Task: estimate the PBE result for Rb3Cu8S6 (space group C2/m).
Answer: magnetic moment 0.00 μ_B/atom

Q: What does r²SCAN give for monoclinic AlWReO8 (space group Cm)?
A: The magnetic moment is 0.00 μ_B/atom.

Q: What does r²SCAN give for tetragonal CdBeF4 (space group I41/amd)?
A: The magnetic moment is 0.00 μ_B/atom.

Task: estimate the r²SCAN result for cubic lithium hydride (space group Fm-3m).
Answer: magnetic moment 0.00 μ_B/atom

Task: estimate the rev-vdW-DF2 result for monoclinic lanthanum tritelluride (space group P21/m).
Answer: magnetic moment 0.00 μ_B/atom

Task: estimate the PBEsol result for orthorhombic La3Cu4Ge4 (space group Immm).
Answer: magnetic moment 0.00 μ_B/atom

Q: What does r²SCAN give for orthorhombic CaYSi2 (space group Pmmn)?
A: The magnetic moment is 0.00 μ_B/atom.

Task: estimate the r²SCAN result for Co2VGa (space group Fm-3m).
Answer: magnetic moment 0.50 μ_B/atom
Measurements on Co2VGa (Fm-3m) find a saturation moment per atom of 0.48 μB.

Task: estimate the r²SCAN result for Pt2BiSb (space group P-6m2).
Answer: magnetic moment 0.00 μ_B/atom

Q: What does r²SCAN give for monoclinic Rb4CdO3 (space group Cc)?
A: The magnetic moment is 0.00 μ_B/atom.

Q: What does r²SCAN+rVV10 give for orthorhombic K2AgP (space group Cmcm)?
A: The magnetic moment is 0.00 μ_B/atom.

Q: What does r²SCAN give for trigonal Yb2Th3 (space group P-3m1)?
A: The magnetic moment is 0.00 μ_B/atom.

Q: What does r²SCAN give for rhombohedral Hf4CP (space group R3m)?
A: The magnetic moment is 0.00 μ_B/atom.

Q: What does r²SCAN give for tetragonal Li2Be3S4 (space group P-4m2)?
A: The magnetic moment is 0.00 μ_B/atom.

Q: What does r²SCAN+rVV10 give for hexagonal RaAuAs (space group P-6m2)?
A: The magnetic moment is 0.00 μ_B/atom.

Q: What does r²SCAN+rVV10 give for tetragonal AgGaSnS4 (space group I-4)?
A: The magnetic moment is 0.00 μ_B/atom.

Task: estimate the r²SCAN result for trigonal Mg2ThN2 (space group P-3m1).
Answer: magnetic moment 0.00 μ_B/atom

Task: estimate the r²SCAN+rVV10 result for Li2PbF6 (space group P42/mnm).
Answer: magnetic moment 0.00 μ_B/atom

Task: estimate the r²SCAN+rVV10 result for monoclinic ordered Sn0.5Ge0.5S2 (space group C2/m).
Answer: magnetic moment 0.00 μ_B/atom

Q: What does r²SCAN give for monoclinic ScGa5(BO3)6 (space group C2)?
A: The magnetic moment is 0.00 μ_B/atom.

Task: estimate the PBE result for tetragonal KPt2Si2 (space group I4/mmm).
Answer: magnetic moment 0.00 μ_B/atom

Task: estimate the r²SCAN+rVV10 result for marcasite-type ruthenium diarsenide.
Answer: magnetic moment 0.00 μ_B/atom

Q: What does PBE give for tetragonal YCo2B2 (space group I4/mmm)?
A: The magnetic moment is 0.00 μ_B/atom.

Task: estimate the r²SCANh result for hexagonal La3CuGaS7 (space group P63).
Answer: magnetic moment 0.01 μ_B/atom

Q: What does r²SCAN give for tetragonal silver tetrathiotungstate (space group I-42m)?
A: The magnetic moment is 0.00 μ_B/atom.

Task: estimate the r²SCAN result for Ni5Al3Si7 (space group I-4m2).
Answer: magnetic moment 0.00 μ_B/atom

Task: estimate the r²SCAN result for tetragonal HfFe2Si2 (space group I4/mmm).
Answer: magnetic moment 0.00 μ_B/atom

Q: What does r²SCAN give for orthorhombic LaCu5 (space group Cmcm)?
A: The magnetic moment is 0.00 μ_B/atom.

Task: estimate the r²SCAN+rVV10 result for tetragonal CsPd2Pb (space group P4/nmm).
Answer: magnetic moment 0.00 μ_B/atom

Task: estimate the r²SCAN result for orthorhombic ErPdGa2 (space group Cmcm) (remark: 4f moments left out).
Answer: magnetic moment 0.00 μ_B/atom

Task: estimate the r²SCAN+D4 result for monoclinic GaAlS3 (space group Cc).
Answer: magnetic moment 0.00 μ_B/atom

Q: What does r²SCAN give for monoclinic Y3Zr7Si6 (space group Pm)?
A: The magnetic moment is 0.00 μ_B/atom.